When Tl2MoO6 in I41/acd is calculated with hybrid DFT (HSE06), the computed band gap is 1.4 eV.
We ran hybrid DFT (HSE06) on SnLa3LiTe3 in Pm-3m, No. 221 and found that its computed band gap is 0.0 eV.
When Sn8In32CdS31 in P1, No. 1 is calculated with DFT (r2SCAN), the shear modulus is 18 GPa and the Young's modulus is 45 GPa.
We ran DFT (r2SCAN) on Heusler SnPd2Y and found that its volume is 19 Å³/atom. Experiment gives SnPd2Y (Fm-3m) a volume of 18.96 Å³/atom (diffraction).